formula, space group, functional, remark, result, measured
CeAuGe, P63mc, r²SCAN, -, largest atomic magnetic moment 1.02 μB; J_s 0.00 T; abs((N_↑ − N_↓)/(N_↑ + N_↓)) at E_F 0.0 %; energy of the lowest non-ferromagnetic order relative to the ferromagnetic state -1 meV per magnetic atom, "ordered moment 1.05 μB (for Ce, 1.5 K, neutron powder diffraction)"
Eu2InAlS5, Cm, r²SCAN+rVV10, the magnetic order is undecided, largest atomic magnetic moment 6.82 μB; J_s 0.74 T; abs((N_↑ − N_↓)/(N_↑ + N_↓)) at E_F 81 %; energy of the lowest non-ferromagnetic order relative to the ferromagnetic state 1 meV per magnetic atom, -
Tl4VCl6, Im-3m, r²SCAN+U+rVV10, the magnetic order is undecided, largest atomic magnetic moment 2.50 μB; J_s 0.00 T; energy of the lowest non-ferromagnetic order relative to the ferromagnetic state 0.0 meV per magnetic atom, -
Sc2ZnAl3, P63/mmc, r²SCAN, -, largest atomic magnetic moment 0.18 μB; J_s 0.07 T; abs((N_↑ − N_↓)/(N_↑ + N_↓)) at E_F 12 %; energy of the lowest non-ferromagnetic order relative to the ferromagnetic state 2 meV per magnetic atom, -
Cs3FeCl5, Cmcm, r²SCAN+rVV10, the magnetic order is undecided, largest atomic magnetic moment 3.49 μB; J_s 0.17 T; energy of the lowest non-ferromagnetic order relative to the ferromagnetic state 0.0 meV per magnetic atom, -
CrFe2SnGe2, Amm2, r²SCAN, -, largest atomic magnetic moment 2.19 μB; J_s 0.73 T; abs((N_↑ − N_↓)/(N_↑ + N_↓)) at E_F 9 %; energy of the lowest non-ferromagnetic order relative to the ferromagnetic state 17 meV per magnetic atom, -
Fe2VO4, C2/m, r²SCAN+U, -, largest atomic magnetic moment 3.71 μB; J_s 0.15 T; energy of the lowest non-ferromagnetic order relative to the ferromagnetic state -149 meV per magnetic atom, "Fe2VO4 (spinel, Fd-3m): saturation moment per atom 0.109 μB (4.2 K)"
NiMn12Cl24F2, P-3, r²SCAN+U, -, largest atomic magnetic moment 4.48 μB; J_s 0.77 T; energy of the lowest non-ferromagnetic order relative to the ferromagnetic state -10.6 meV per magnetic atom, -
Ag2FeSnS4, I-42m, r²SCAN, -, largest atomic magnetic moment 3.28 μB; J_s 0.00 T; energy of the lowest non-ferromagnetic order relative to the ferromagnetic state -11 meV per magnetic atom, -
SrCa3MnO5, R3m, r²SCAN+U, -, largest atomic magnetic moment 4.35 μB; J_s 0.00 T; energy of the lowest non-ferromagnetic order relative to the ferromagnetic state -1 meV per magnetic atom, -
Sm2Mo2O7, I41/a, r²SCAN+U, 4f moments left out, largest atomic magnetic moment 1.16 μB; J_s 0.33 T; energy of the lowest non-ferromagnetic order relative to the ferromagnetic state 21 meV per magnetic atom, -
LaGdI6, R-3, r²SCAN+rVV10, -, largest atomic magnetic moment 7.01 μB; J_s 0.21 T; energy of the lowest non-ferromagnetic order relative to the ferromagnetic state 0.0 meV per magnetic atom, -
Pt5AuO8, P-4m2, r²SCAN, -, largest atomic magnetic moment 0.18 μB; J_s 0.05 T; abs((N_↑ − N_↓)/(N_↑ + N_↓)) at E_F 36 %, -
La2Fe5Ni12, C2/m, r²SCAN, -, largest atomic magnetic moment 3.06 μB; J_s 0.94 T; abs((N_↑ − N_↓)/(N_↑ + N_↓)) at E_F 54 %; energy of the lowest non-ferromagnetic order relative to the ferromagnetic state 32 meV per magnetic atom, -
CuFeO(PO4), C2/c, r²SCAN+U, -, largest atomic magnetic moment 4.01 μB; J_s 0.00 T; energy of the lowest non-ferromagnetic order relative to the ferromagnetic state -61 meV per magnetic atom, -
NeV2S4, C2/m, r²SCAN, the magnetic order is undecided, largest atomic magnetic moment 1.06 μB; J_s 0.14 T; energy of the lowest non-ferromagnetic order relative to the ferromagnetic state 0.0 meV per magnetic atom, -